{"compound": "PtSi", "space_group": "P4/nmm", "method": "LDA", "V/N [Å3/atom]": 14.1, "measured": "PtSi (Pnma): volume 14.95 Å³/atom (diffraction)"}
{"compound": "Hf2Ni5RuZr4", "space_group": "I4mm", "method": "HSEsol", "computed bandgap energy [eV]": 0.00}
{"compound": "ZrAg2In", "space_group": "P2/m", "method": "BEEF-vdW", "density of states within about 0.2 eV of the Fermi energy [states/eV per atom]": 0.504, "average electron speed at the Fermi level [10⁵ m/s]": 4.997}
{"compound": "Ga2NbRh3", "space_group": "P4/mmm", "method": "HSE06", "V/N [Å3/atom]": 14.1}
{"compound": "Al4As3GaP2", "space_group": "I-4m2", "method": "SCAN+rVV10", "computed min. direct gap [eV]": 1.802}
{"compound": "MgO4Pb3", "space_group": "P-43m", "method": "GGA-PBEsol", "ΔEf [eV/atom]": -1.25}
{"compound": "Ca2LaSc", "space_group": "P4mm", "method": "r²SCAN", "V/N [Å3/atom]": 36.7}
{"compound": "GeSi5", "space_group": "C2/m", "system": "on the lattice of SnSi5", "method": "GGA-PBEsol", "lowest optical-branch frequency at the BZ center (negative for an imaginary mode) [cm^-1]": 88.82}
{"compound": "O8Rb2Se2Sr", "space_group": "R-3m", "method": "MACE-MPA-0 (machine-learned potential)", "bulk modulus K [GPa]": 31}
{"compound": "GeHfNZr", "space_group": "P-6m2", "method": "r²SCAN-L", "V/N [Å3/atom]": 15.6}
{"compound": "S3Se5W4", "space_group": "P3m1", "system": "biaxially strained by -2.4% in the (0001) plane", "method": "GFN1-xTB (tight binding)", "remark": "doubtful: it relaxed to a cell whose proportions differ from the given one's by over 8%; without LO-TO splitting", "highest Γ-point phonon frequency [cm^-1]": 428}
{"compound": "NPS", "space_group": "P3_2", "method": "r²SCAN", "static k value": 10.2}
{"compound": "Ga2SeTe2", "space_group": "Imm2", "system": "biaxially strained by +3% in the (001) plane", "method": "r²SCAN", "lowest optical-branch frequency at the BZ center (negative for an imaginary mode) [cm^-1]": 50.16, "average ε∞": 8.188, "orientationally averaged refractive index in the long-wavelength limit": 2.861}
{"compound": "BAl4As4Sb", "space_group": "I-4m2", "system": "+4.5% shear strain between [100] and [001]", "method": "DD-PBE0", "computed bandgap energy [eV]": 0.86}
{"compound": "SSe2Sr3", "space_group": "P-3m1", "method": "GGA-PBEsol", "lowest optical-branch frequency at the BZ center (negative for an imaginary mode) [cm^-1]": 80.42, "average ε∞": 5.241, "linear CTE α_avg (300 K) [10⁻⁶/K]": 13.99, "basal-plane linear expansion coefficient α⊥ at 300 K [10⁻⁶/K]": 14.03, "CTE ∥ c at 300 K [10⁻⁶/K]": 13.91, "Grüneisen coefficient at a temperature of 300 K": 1.443}
{"compound": "Al2Co", "space_group": "Fm-3m", "method": "PBEsol+DMFT", "long-time d-shell moment in the paramagnet (maximum over sites) [μB]": 0.117, "max. instantaneous d moment [μB]": 1.305, "quasiparticle mass renormalization": 1.256}
{"compound": "ZrRh3B", "space_group": "Pm-3m", "method": "GGA-PBEsol", "ΔEf [eV/atom]": -0.76}
{"compound": "FeCoTe2", "space_group": "P-3m1", "method": "LDA", "computed bandgap energy [eV]": 0.00}
{"compound": "CoLaP", "space_group": "I4_1md", "method": "PBEsol+SOC", "density of states within about 0.2 eV of the Fermi energy [states/eV per atom]": 1.023}
{"compound": "Sc3Co2Pd", "space_group": "P4/mmm", "method": "PBEsol+SOC", "computed bandgap energy [eV]": 0.00}
{"compound": "AsBeCs2PRb2", "space_group": "R3m", "system": "biaxially strained by +2.25% in the (0001) plane", "method": "r²SCAN", "remark": "doubtful", "static k value": 8.9}
{"compound": "Ag3Bi2FrRb2", "space_group": "R-3m", "method": "GGA-PBEsol", "remark": "doubtful", "static k value": 14.9}
{"compound": "B3GaTa3", "space_group": "Imm2", "method": "PET-OMAD-S (machine-learned potential)", "remark": "doubtful: it relaxed to a cell whose proportions differ from the given one's by over 8%", "bulk modulus K [GPa]": 194}
{"compound": "Hg2MgZn3S6", "space_group": "Cm", "method": "GGA-PBEsol", "computed min. direct gap [eV]": 0.818}
{"compound": "Zn3In2O6", "space_group": "R3m", "system": "+3% biaxial strain in the (0001) plane", "method": "r²SCAN0", "computed min. direct gap [eV]": 3.233, "total energy per atom referenced to zero strain [meV atom⁻¹]": 20.97, "avg. in-plane stress (+ = tension) [GPa]": 8.440, "measured": "unstrained Zn3In2O6 (lamellar, wurtzite-type ZnO slabs interspersed with InO3 lamella, R-3m): band gap 2.6 eV"}
{"compound": "CaF6Rh", "space_group": "R-3", "method": "GGA-PBEsol", "remark": "without LO-TO splitting", "highest Γ-point phonon frequency [cm^-1]": 612}
{"compound": "CoGeIrTi", "space_group": "I-4m2", "method": "SG4", "V/N [Å3/atom]": 13.1}
{"compound": "Co2Ge2La", "space_group": "I4/mmm", "method": "HSE06", "remark": "without LO-TO splitting", "highest Γ-point phonon frequency [cm^-1]": 293}
{"compound": "YMoN3", "space_group": "Ama2", "system": "+0.75% biaxial strain in the (010) plane", "method": "PET-OMat-S (machine-learned potential)", "V/N [Å3/atom]": 14.9}
{"compound": "211 MAX phase vanadium aluminum carbide", "system": "+4.5% axial strain along [1-100] at fixed cross-section", "method": "GGA-PBEsol", "remark": "without LO-TO splitting", "highest Γ-point phonon frequency [cm^-1]": 713}
{"compound": "NSc4Se3", "space_group": "Cmmm", "method": "r²SCAN", "ΔEf [eV/atom]": -1.82}
{"compound": "strontium orthostannate", "space_group": "P2_1/m", "system": "P = 4 GPa", "method": "MACE-MPA-0 (machine-learned potential)", "V/N [Å3/atom]": 17.2}